First-principles data

| compound | space group | system | lab value | method | remark | result |
|---|---|---|---|---|---|---|
| Sc6As2PSe3 | C2/m | - | - | HSE06 | - | lowest optical phonon at the zone centre (negative if imaginary) 96.27 cm⁻¹ |
| Ru4Al3Ge | Im-3m | - | - | vdW-DF3-opt1 | - | volume 13.3 Å³/atom |
| Ga2MnS4 | I-4, no. 82 | - | Ga2MnS4 (C2/c): volume 20.77 Å³/atom (diffraction) | r²SCAN+rVV10 | - | volume 21.4 Å³/atom |
| Li3Na3Po2Te | Imm2, no. 44 | +1.5% strain applied along the [001] axis | - | PBEsol+D3(BJ) | - | volume 27.5 Å³/atom |
| Be2Cd6Se5Te3 | P3m1, no. 156 | - | - | PET-OMat-S+D3(BJ) (machine-learned potential) | - | shear modulus (Hill average) 13.77 GPa; Young's modulus (Hill average) 37.73 GPa; elastic constant C11 60.76 GPa; elastic constant C12 39.11 GPa; elastic constant C13 35.81 GPa; elastic constant C33 102.1 GPa |
| Nb2O6Sn | C2/c, no. 15 | -3.6% strain applied along the [100] axis | - | r²SCAN+D3(BJ) | - | calculated smallest direct gap 1.932 eV |
| LaInO3 | P63/mmc | -2% uniaxial strain along [11-20] | unstrained LaInO3 (perovskite, Pnma): static permittivity 39 | PBEsol | - | static dielectric constant 23.2 |
| AuSnAs | R3m | - | - | PET-MAD-S 1.6+D3(BJ) (machine-learned potential) | - | bulk modulus 50 GPa |
| Ag2In | Fd-3m, no. 227 | - | - | PBEsol | - | density of states within about 0.2 eV of the Fermi level 0.338 states/eV per atom |
| NiSe2 | P-3m1 | +2.4% biaxial strain in the (0001) plane, other dimensions held | - | rVV10 | - | lowest optical phonon at the zone centre (negative if imaginary) 108.2 cm⁻¹ |
| TaNbW3 | I4mm | - | - | HSE06 | doubtful: it includes the strain energy of another functional's geometry | formation energy -0.09 eV/atom |
| CaCu2S2 | P-3m1 | - | - | r²SCAN+rVV10 | - | volume 16.9 Å³/atom |
| Ca3MoO6 | R3, no. 146 | - | - | r2SCAN | - | calculated band gap 3.06 eV |
| Pb2GeSiO8 | C2/m | - | - | SCAN+rVV10 | doubtful: it includes the strain energy of another functional's geometry | formation energy -1.56 eV/atom |
| AsCaMg2P | P3m1, no. 156 | - | - | PBEsol | - | volume 22.0 Å³/atom |
| Ca2NiPd | Fm-3m, no. 225 | - | - | HSEsol | - | bulk modulus 57 GPa |
| MoN2Ti2V | Imm2, no. 44 | - | - | PET-OMAD-S (machine-learned potential) | - | shear modulus (Hill average) 90.41 GPa; Young's modulus (Hill average) 235.4 GPa; Poisson's ratio (Hill average) 0.302; longitudinal speed of sound in a polycrystal 7.037 km/s; transverse speed of sound in a polycrystal 3.748 km/s; elastic Debye temperature 550.1 K |
| GaB3P4 | Cm | - | - | GAM | - | formation energy -0.06 eV/atom |
| LaAg2Si2 | Fmmm | - | LaAg2Si2 (I4/mmm): volume 19.63 Å³/atom (diffraction) | PBEsol | - | volume 19.1 Å³/atom |
| As6Ba2Ca3Sr | R32, no. 155 | - | - | PBEsol | - | calculated band gap 0.00 eV |
| Al2Ge | P6_3/mmc, no. 194 | - | - | rev-vdW-DF2 | - | formation energy 0.16 eV/atom |
| AsNO | P3_2, no. 145 | - | - | PBEsol | - | formation energy -0.16 eV/atom |
| As2B5Bi2Sb | R3m, no. 160 | -1% isotropic strain within the (0001) plane | - | PBEsol | - | energy relative to the unstrained cell 2.831 meV/atom; mean in-plane stress, positive in tension -2.720 GPa |
| Ga3InN4 | Amm2, no. 38 | +1% isotropic strain within the (001) plane | In0.25Ga0.75N (alloy, wurtzite, P63mc): band gap 2.71 eV (film, spectroscopic ellipsometry) | DD-r²SCANH | - | calculated band gap 2.00 eV |
| AlCTaZr | P6_3mc, no. 186 | - | - | revTPSS | - | density of states within about 0.2 eV of the Fermi level 0.323 states/eV per atom |
| W4Ag | I4/m | - | - | r²SCAN+SOC | - | volume 16.2 Å³/atom |
| Ba3Lu2O6 | I4/mmm | - | - | PET-MAD-S 1.6 (machine-learned potential) | - | shear modulus (Hill average) 40.17 GPa; Young's modulus (Hill average) 104.9 GPa; elastic constant C11 132.9 GPa; elastic constant C12 87.28 GPa; elastic constant C13 56.16 GPa; elastic constant C33 148.6 GPa |
| Al4AsP2Sb | Amm2, no. 38 | - | - | N12 | - | calculated smallest direct gap 0.700 eV |
| NaLi2AcP2 | P-3m1 | -1.5% biaxial strain in the (0001) plane | - | LDA | - | energy relative to the unstrained cell 3.777 meV/atom; mean in-plane stress, positive in tension -2.069 GPa |
| NbSi2 | Cmcm | +1.2% biaxial strain in the (001) plane | unstrained NbSi2 (P6222): volume 14.60 Å³/atom (diffraction) | MACE-MPA-0 (machine-learned potential) | - | volume 15.0 Å³/atom |
| InKS | P2_1/m, no. 11 | - | - | HSE06 | - | formation energy -0.78 eV/atom |
| MgZn3Se4 | Pm | - | - | PBEsol+U | - | volume 23.0 Å³/atom |